Simulation summary

Calculations on tolbachite (CuCl2) with revPBE yield an a-axis lattice constant of 12.785 Å, a lattice constant b of 3.329 Å, a lattice parameter c of 9.965 Å and a lattice parameter β of 140.46 °. When it is measured, a = 6.897, b = 3.296, c = 6.816 Å (monoclinic layered, 293 K, x-ray powder diffraction, on the paper's own axes). Calculations on cubanite (Fe2CuS3) (space group Pnma) with r2SCAN+D3 (remark: D3 may have made this false) yield an incompressibility of 73 GPa. Measurements on it find a bulk modulus of 55.3 GPa (orthorhombic cubanite, single crystal, 300 K, single-crystal X-ray compression).